NaPt2Te3 in R-3m by HSE06 => D_calc 7.763 g/cc, average nearest-neighbour interatomic distance 2.699 Å, unit-cell parameter a 7.942 Å, cell parameter along the c axis 18.70 Å, mean Te-site bond distance (CN = 3) 2.638 Å
tetragonal CoPtNi2 in P4/mmm, #123 by r2SCAN => D_calc 12.84 g/cc, average nearest-neighbour interatomic distance 2.562 Å, unit-cell parameter a 3.623 Å, cell parameter along the c axis 3.660 Å, mean Co-site bond distance (CN = 12) 2.571 Å
tetragonal Mn3Ge in I4/mmm, #139, (100) in-plane biaxial strain of +0.5% by PBEsol (remark: not the ground state) => cell parameter along the c axis 6.881 Å, D_calc 8.531 g/cc, average nearest-neighbour interatomic distance 2.505 Å, minimum distance from Mn to its nearest neighbors 2.505 Å, distance from manganese to the furthest atom in its first coordination sphere 2.592 Å, lattice strain Δd/d0 of the (100) planes -0.622 % [measured: unstrained Mn3Ge (tetragonal D0_22 Heusler, I4/mmm): a = 3.816, c = 7.261 Å]
SnFe2I6 in C2/m by r2SCAN+rVV10 => mean Sn-site bond distance (CN = 6) 3.136 Å
monoclinic Cr5Ti in C2/m, #12 by SCAN => density of states N(E) averaged over approximately EF ± 0.2 eV 0.627 states/eV per atom
tetragonal AgYLaCa in P4mm, #99 by PBEsol => density of states N(E) averaged over approximately EF ± 0.2 eV 1.243 states/eV per atom, polycrystalline shear modulus in the Voigt-Reuss-Hill approximation 15.77 GPa, polycrystalline Young's modulus (Hill) 41.00 GPa, C11 62.24 GPa, C12 18.17 GPa, C13 29.72 GPa
Ga5N2P2Sb in R3m by N12 (remark: doubtful) => density of states N(E) averaged over approximately EF ± 0.2 eV 0.186 states/eV per atom
CsKHfF6 in P312 by MS-PBEl (remark: doubtful) => hole effective mass (harmonic mean over directions) 5.393 mₑ